DFT-PBEsol gives TiCaSb2 (space group #160) a volume of 25.5 Å³ per atom.
r²SCAN+D3(BJ)+SOC predicts that Ga2Li2SeTe3 (space group #5) has a hole mass (harmonic mean over directions) of 0.357 m_e.
Experimentally, unstrained SnZnP2 (I-42d) has a band gap of 1.62 eV. DFT-HSE06 gives chalcopyrite SnZnP2 (space group #122) ((100) biaxial strain, ε_∥ = +2.4%, ε_⊥ = 0) a computed band gap of 1.33 eV.
PET-MAD-S 1.6 (machine-learned potential) gives Pd2Co2Sr3BaN2 (space group #69) (biaxial ε_∥ = -0.5%, (010) plane) (remark: without LO-TO splitting) a highest zone-center phonon frequency of 888 cm⁻¹.
DFT-r2SCAN predicts that SnPbAuI7 (space group P1) has a density of 5.747 g/cm³, a mean distance to the nearest neighbour of 2.881 Å, a lattice constant a of 4.656 Å, a lattice constant b of 7.613 Å, a lattice constant c of 12.42 Å and a mean distance from Pb to its 8 nearest neighbours of 3.447 Å.
DFT-r2SCAN predicts that In2AlGa2As5 (space group #160) (remark: without LO-TO splitting) has a highest zone-center phonon frequency of 370 cm⁻¹.
MACE-MPA-0 (machine-learned potential) predicts that Ti2PtCuIn2 (space group P-6m2) (remark: without LO-TO splitting) has a highest zone-center phonon frequency of 218 cm⁻¹.
DFT-HSE06 predicts that SnAgTi (space group #216) (lattice parameters set to ScAgSn values) has a density of states within about 0.2 eV of the Fermi level of 1.028 states/eV per atom, a spin polarisation near the Fermi level of 92.49 % and a largest spin moment on one atom of 1.085 μB.
PET-OMat-S (machine-learned potential) predicts that NaCl-type BaO (biaxial ε_∥ = +1%, (001) plane) has an energy relative to the unstrained cell of 1.693 meV/atom and a mean in-plane stress, positive in tension of 1.190 GPa.
SCAN+rVV10 predicts that LuSi2NbO8 (space group I-4) (remark: doubtful: it includes the strain energy of another functional's geometry) has a formation energy of -3.23 eV per atom.
In experiments on MnBaGe (P4/nmm) at ambient pressure, the volume is 26.93 Å³/atom (diffraction). SevenNet-l3i5 (machine-learned potential) predicts that MnBaGe (space group #129) (at a pressure of 4 GPa) (remark: doubtful: it relaxed to a cell whose proportions differ from the given one's by over 8%) has a volume of 24.0 Å³ per atom.
DFT (LDA) gives CuPd3Ca2 (space group #166) a volume of 17.2 Å³ per atom.